{"compound": "Ga4P3Sb", "space_group": "Amm2", "method": "DFT (LDA)", "cell volume per atom [Å³ per atom]": 21.8}
{"compound": "W", "method": "vdW-DF-cx", "cell volume per atom [Å³ per atom]": 15.9, "measured": "volume = 15.85 Å³/atom (298 K, diffraction)"}
{"compound": "ordered Mg0.625Hg0.375S0.5Se0.5", "space_group": "R3m", "system": "on the lattice of Cd5Hg3S4Se4", "method": "BLYP", "calculated energy gap [eV]": 0.00}
{"compound": "beta-quartz GeO2", "space_group": "P6222", "method": "DFT-HSE06", "calculated energy gap [eV]": 5.15, "measured": "GeO2 (rutile, P42/mnm): band gap = 4.68 eV"}
{"compound": "ordered MoSe0.25Te1.75", "space_group": "P3m1", "method": "rVV10", "B_0 [GPa]": 41}
{"compound": "MgCdZnO3", "space_group": "P3m1", "system": "+2% biaxial strain in the (11-20) plane", "method": "DFT-r2SCAN", "conduction-band effective mass [m_0]": 0.23}
{"compound": "V4CN3", "space_group": "Pm-3m", "method": "GFN1-xTB (tight binding)", "Hill shear modulus [GPa]": 87.19, "Young's modulus E in the Hill approximation [GPa]": 225.8, "C11 [GPa]": 320.1, "C12 [GPa]": 115.1, "C44 [GPa]": 78.26, "Poisson's ratio (Voigt–Reuss–Hill average)": 0.295}
{"compound": "ScBN2", "space_group": "P3m1", "method": "DFT-HSE06", "calculated energy gap [eV]": 3.16}
{"compound": "PbZrO3", "space_group": "Amm2", "method": "DFT-PBE", "calculated E_g (direct) [eV]": 2.898}
{"compound": "ordered Hg0.25Cd0.75S0.5Se0.5", "space_group": "P3m1", "system": "+2% biaxial strain in the (0001) plane", "method": "Stillinger-Weber (force field)", "cell volume per atom [Å³ per atom]": 27.0}
{"compound": "Ti6GaBSb", "space_group": "P-6", "system": "at 8 GPa", "method": "DFT-r2SCAN", "cell volume per atom [Å³ per atom]": 15.1}
{"compound": "IrCu2Al3", "space_group": "Cmmm", "system": "+3.6% biaxial strain in the (001) plane", "method": "DFT-PBEsol", "cell volume per atom [Å³ per atom]": 13.5}
{"compound": "antifluorite Mg2Pb", "system": "+2% uniaxial strain along [110]", "method": "DFT-PBEsol", "calculated energy gap [eV]": 0.00}
{"compound": "ordered Hg0.25Zn0.75S0.875Se0.125", "space_group": "P3m1", "method": "PBE+U", "directionally averaged hole effective mass (harmonic mean) [m_0]": 0.523}
{"compound": "RuSe2", "space_group": "P63/mmc", "method": "r2SCAN+D3(BJ)-ATM", "B_0 [GPa]": 50}
{"compound": "Ni3Sn2Bi2", "space_group": "Cm", "system": "+2% uniaxial strain along [100]", "method": "DFT-PBE", "cell length a [angstrom]": 12.94, "b lattice parameter [angstrom]": 4.112, "cell length c [angstrom]": 5.444, "D_calc [g/cm3]": 9.797, "mean nearest-neighbour (NN) spacing [angstrom]": 2.651, "shortest center-to-vertex distance in the Ni coordination polyhedron [angstrom]": 2.567}
{"compound": "MnSe", "system": "sheet, on the lattice of FeSe", "method": "DFT-PBE", "total magnetic moment per atom [μB per atom]": 0.71}
{"compound": "LaScF6", "space_group": "P2/m", "method": "DFT-PBE", "heat of formation [eV per atom]": -3.89}
{"compound": "ordered CsSnCl2.5Br0.5", "space_group": "Cmmm", "method": "PET-OMAD-S (machine-learned potential)", "cell volume per atom [Å³ per atom]": 34.2}
{"compound": "CoW2Ge3Si3", "space_group": "I4mm", "method": "DFT-PBEsol", "heat of formation [eV per atom]": -0.15}
{"compound": "ZnGeO2", "space_group": "P4mm", "method": "DFT (LDA)", "remark": "doubtful: it includes the strain energy of another functional's geometry", "heat of formation [eV per atom]": -1.24}
{"compound": "sinoite (Si2N2O)", "system": "+1% biaxial strain in the (100) plane", "method": "PBE+D3", "conduction-band effective mass [m_0]": 0.46}
{"compound": "LaPb2TaO6", "space_group": "R-3", "method": "WC", "remark": "doubtful", "directionally averaged hole effective mass (harmonic mean) [m_0]": 0.763}
{"compound": "BaCaTi2O6", "space_group": "Pmm2", "system": "+4.5% uniaxial strain along [010]", "method": "GW (G0W0 from PBE)", "calculated E_g (direct) [eV]": 3.721}